Simulation summary

LDA run on cadmium hafnate (C2/m, No. 12) finished: volume = 13.4 Å³/atom
MEAM (force field) run on Co2Ni5 (Immm), +2% uniaxial strain along [100], other dimensions held finished: energy relative to the unstrained cell = 4.279 meV/atom, uniaxial stress, positive in tension = 6.055 GPa
HSE06 run on GaInAsSb (P3m1) finished: theoretical smallest direct gap = 0.263 eV
PBEsol run on lanthanum orthotantalate (P4̄m2, No. 115), 4 GPa finished: theoretical band gap = 1.91 eV
PBE run on LiIrAl2 (Fm-3m) finished: density of states within about 0.2 eV of the Fermi level = 0.392 states/eV per atom, mean Fermi velocity = 7.603 10⁵ m/s, Drude plasma energy (mean over directions) = 7.016 eV, resistivity times mean free path, ρλ (mean over directions) = 8.545 10⁻¹⁶ Ω m²
LDA run on Mg2Cd3Sn3O8 (C2) finished: mean electron mass = 1.12 m_e
PET-MAD-S 1.6 (machine-learned potential) run on ordered ZnTe₀.₇₅Se₀.₂₅ (P4̄3m, No. 215) finished: energy of formation = -0.65 eV/atom
PBE run on Dy3Fe6Sn2 (Im-3m) finished: volume = 17.8 Å³/atom
PBE run on La₂RuAlO₆ (I4/m, No. 87) finished: net moment = 0.10 μB/atom
PBE run on disodium disilicate (P4/mmm, No. 123) finished: lowest optical phonon at the zone centre (negative if imaginary) = 73.82 cm⁻¹
PBE run on Li₃PS₂Se₂ (Fmm2, No. 42) finished: volume = 21.9 Å³/atom
r²SCAN run on ordered Hf₀.₅Ti₀.₅O₂ (Pmc2₁, No. 26), +1.5% (100) biaxial strain, out-of-plane dimension fixed finished: mean distance to the nearest neighbour = 1.913 Å, shortest distance from Hf to its first shell of neighbours = 1.937 Å, longest distance from Hf to its first shell of neighbours = 2.159 Å
HSE06@PBE run on germanium monophosphide, freestanding sheet, biaxially strained in plane by -1.2% finished: theoretical band gap = 2.30 eV
r²SCAN run on BaMg₂P₂ (P3̄m1, No. 164), +1.5% (0001) biaxial strain finished: hole mass (harmonic mean over directions) = 0.402 m_e
PBEsol run on ordered Mg₀.₇₅Zn₀.₂₅S (Pm3̄m, No. 221) finished: energy of formation = -1.25 eV/atom
LDA run on cotunnite strontium difluoride finished: hole mass (harmonic mean over directions) = 2.124 m_e
optB88-vdW run on TaWS₂Se₂ (P6̄m2, No. 187), +3% (0001) biaxial strain finished: theoretical band gap = 0.00 eV
PBEsol run on yttrium monoselenide (Fm3̄m, No. 225), keeping the YS lattice finished: mean distance to the nearest neighbour = 2.730 Å, mean distance from the Se site to its 6 nearest neighbours = 2.730 Å
PBE run on CuAu-ordered GaP₀.₅As₀.₅ (P4̄m2, No. 115), +2% (100) biaxial strain, out-of-plane dimension fixed finished: energy relative to the unstrained cell = 8.557 meV/atom, mean in-plane stress, positive in tension = 3.117 GPa
PBE run on YGaAlN₃ (Cm, No. 8), under uniaxial strain of +3% in the [100] direction finished: lattice constant a = 6.032 Å, lattice constant b = 10.13 Å, lattice constant c = 5.184 Å, density = 4.771 g/cm³, mean distance to the nearest neighbour = 1.988 Å, shortest distance from Ga to its first shell of neighbours = 1.961 Å
LDA run on PtSn₄ (Ccce, No. 68), +1.5% (001) biaxial strain finished: lattice constant a = 6.472 Å, lattice constant b = 11.46 Å, lattice constant c = 6.299 Å, density = 9.526 g/cm³, mean distance to the nearest neighbour = 2.778 Å, shortest distance from Pt to its first shell of neighbours = 2.778 Å; vs experiment: PtSn4 (orthorhombic PtSn4, Ccce): a = 6.418, b = 11.366, c = 6.384 Å (Ccce setting, diffraction refinement, on the paper's own axes)
PBEsol run on HfMo₂N₃ (C2/m, No. 12), C2/m-ordered, unlike-pair fraction 50% finished: density of states within about 0.4 eV of the Fermi level = 0.298 states/eV per atom, energy relative to the C2/m order with 33% unlike pairs = -29.94 meV/atom
PBE+U run on MgNiF₄ (Cmmm, No. 65) finished: lowest optical phonon at the zone centre (negative if imaginary) = 71.86 cm⁻¹
SevenNet-l3i5 (machine-learned potential) run on CoNiO2 (R-3m), +2.4% biaxial strain in the (11-20) plane (remark: doubtful: it relaxed to a cell whose proportions differ from the given one's by over 8%) finished: volume = 10.1 Å³/atom
GFN1-xTB (tight binding) run on rhombohedral graphite (C) (R-3m), +1.5% biaxial strain in the (0001) plane finished: lowest optical phonon at the zone centre (negative if imaginary) = 778.8 cm⁻¹
PBE run on ordered Ge₀.₅Si₀.₅O₂ (Fmmm, No. 69), 6 GPa finished: lattice constant a = 5.436 Å, lattice constant b = 12.71 Å, lattice constant c = 13.29 Å, density = 2.383 g/cm³, mean distance to the nearest neighbour = 1.644 Å, shortest distance from O to its first shell of neighbours = 1.610 Å
r2SCAN+D3(BJ) run on ordered Hf₀.₇₅Zr₀.₂₅S₁.₂₅Se₀.₇₅ (Cm, No. 8), +1% (100) biaxial strain, out-of-plane dimension fixed finished: mean electron mass = 0.62 m_e
PBE run on sodium iron arsenide (P4/nmm, No. 129), under uniaxial strain of -1% in the [001] direction (remark: doubtful) finished: lowest optical phonon at the zone centre (negative if imaginary) = 139.6 cm⁻¹
GFN1-xTB (tight binding) run on Si₄C₃Ge (Pmm2, No. 25), 6 GPa finished: volume = 13.7 Å³/atom
PET-OMat-S (machine-learned potential) run on IrNiSi (F4̄3m, No. 216) finished: elastic constant C11 = 214.8 GPa, elastic constant C12 = 220.6 GPa, elastic constant C44 = -48.87 GPa
PBEsol run on ordered Sn₀.₁₂₅Si₀.₈₇₅ (Pm, No. 6), -1% (001) biaxial strain finished: theoretical band gap = 0.00 eV
optB88-vdW run on cadmium monoxide (P4₂/mnm, No. 136) finished: bulk modulus = 84 GPa; vs experiment: CdO (Fm-3m): bulk modulus = 140 GPa